First-principles data

crystal; space group; case; method; remark; result; experiment
Ta5GaSi2; I4/mcm; -; DFT (LDA); -; density of states within about 0.4 eV of the Fermi level 0.299 states/eV per atom; -
FePd6W; P4/mmm; neutral W vacancy (V_W), 32-atom cell; DFT-r2SCAN; -; "density of states within about 0.4 eV of the Fermi level 0.609 states/eV per atom; spin polarisation near the Fermi level -35.14 %; net spin moment of the cell 18.67 μB; largest spin moment on one atom 3.677 μB"; -
TaMo7; P4/mmm; neutral Mo vacancy (site 4 of 4), 32-atom cell, Ta-rich; DFT-r2SCAN; -; defect formation energy 3.3 eV; -
Ag2GaZn8(001) surface; C2/m; 12.7 Å film; DFT-PBEsol; -; work function 4.4 eV; -
U2W; I4/mmm; (100) surface, 8.5 Å film; DFT-PBEsol; -; work function 3.3 eV; -
CaGe3Rh; I4mm; Mg-on-Ca substitution (Mg_Ca), 1 in 5; optB88-vdW; doubtful: it includes the strain energy of another functional's geometry; substitution energy 2.2 eV; -
BrSbTe; P3m1; two-dimensional crystal, 2 layers; r2SCAN+D3(BJ); doubtful; ionization potential 6.5 eV; -
Cs2SeCl6; Fm-3m; (110) surface, 7.3 Å film; HSE12s; -; calculated band gap 3.8 eV; -
AgAuSn8; C222; -; LDA (VWN); doubtful: it includes the strain energy of another functional's geometry; energy of mixing from AuSn4 and AgSn4 in the Ccce structure -0.641 meV/atom; -
Co3Si; P6_3/mmc; Ge-on-Si substitution (Ge_Si), 1 in 6; HISS; -; density of states within about 0.4 eV of the Fermi level 0.453 states/eV per atom; -
SrFeGa4; Pmma; Si substituting for Ga (4-fold site), 1 in 16; DFT-PBEsol; doubtful: a label or description may not fit the structure that was computed; net spin moment of the cell 1.227 μB; -
MnCu4In; P63mc; -; DFT-PBEsol; -; volume 13 Å³ per atom; -
Sr2AlNbO6; Fm-3m; Ga substituting for Al, 1 in 4; r2SCAN+rVV10; -; substitution energy 3.3 eV; -
Se5Sr2Te; Cmm2; -; DFT-r2SCAN; -; mean electron mass 0.62 electron masses; -
Ga3Ni4SiY2; P-4m2; neutral Ga vacancy (V_Ga) (5-fold site), 30-atom cell; r2SCAN+rVV10; -; density of states within about 0.4 eV of the Fermi level 0.616 states/eV per atom; -
BaSr2Pd2Cd2; C2/c; -; mTASK; -; calculated band gap 0.0 eV; -
Au; Im-3m; -; DFT-PBEsol; -; volume 17 Å³ per atom; Au (Fm-3m): volume = 16.96 Å³/atom (diffraction)
F6MgZn2(10-10) surface; P-31m; 13.3 Å film; HSEsol; -; electron affinity 2.7 eV; -
OY4; Pm-3m; Hf-on-Y substitution (Hf_Y) (12-fold site), 1 in 32; DFT-HSE06; -; substitution energy 0.1 eV; -
Ba3InO9Sb2; P-3m1; neutral Sb vacancy (V_Sb), 45-atom cell; DFT-HSE06; -; density of states within about 0.4 eV of the Fermi level 0.353 states/eV per atom; -
IrLaSr; P3m1; -; DFT-r2SCAN; -; density of states within about 0.4 eV of the Fermi level 0.511 states/eV per atom; -
Mo3Ni2O8; P6_3mc; Fe-on-Ni substitution (Fe_Ni) (4-fold site), 1 in 4; DFT-r2SCAN; doubtful: a label or description may not fit the structure that was computed; substitution energy -1.2 eV; -
Mo12PbSn3; Fm-3; -; PBEsol+DMFT; -; "largest lasting moment of a d shell in the paramagnet 0.074 μB; largest instantaneous moment of a d shell 1.772 μB; mass enhancement of the quasiparticles 1.124"; -
InBi; P4/nmm; Re substituting for In, 25% Re; DFT-r2SCAN; -; density of states within about 0.4 eV of the Fermi level 0.631 states/eV per atom; -
FeNb8(001) surface; Fmmm; 6.8 Å film; N12; -; net moment 0.2 μB per atom; -
bcc Fe; Im-3m; -; LDA (VWN); -; "density of states within about 0.4 eV of the Fermi level 1.013 states/eV per atom; spin polarisation near the Fermi level 32.96 %; largest spin moment on one atom 2.084 μB"; ordered moment = 2.18 μB (for Fe, net of 3d and 4s parts, neutron diffraction)
AlAsZr4; P4/mcc; -; OFR2; doubtful: it includes the strain energy of another functional's geometry; energy of formation -0.7 eV per atom; -
BaK2Mo2O8; R-3m; neutral O vacancy (V_O) (2-fold site), 26-atom cell; AM05; -; "calculated widest gap near the Fermi level 2.317 eV; calculated gap between filled and empty levels 1.442 eV"; -
Au12In3Bi; Amm2; -; DFT-HSE06; -; density of states within about 0.4 eV of the Fermi level 0.241 states/eV per atom; -
As3Bi4; R-3m; neutral C in an interstitial position (C_i), 28-atom cell, Bi-rich; DFT-HSE06; doubtful: it includes the strain energy of another functional's geometry; defect formation energy 2.7 eV; -
Al2CoHf(001) surface; Cmcm; 6.6 Å film; mBEEF; doubtful: it includes the strain energy of another functional's geometry; surface energy 2.3 J/m²; -
Hf4SSe; P-6m2; Mo-on-Hf substitution (Mo_Hf) (3-fold site), 1 in 16; DFT (LDA); -; density of states within about 0.4 eV of the Fermi level 0.598 states/eV per atom; -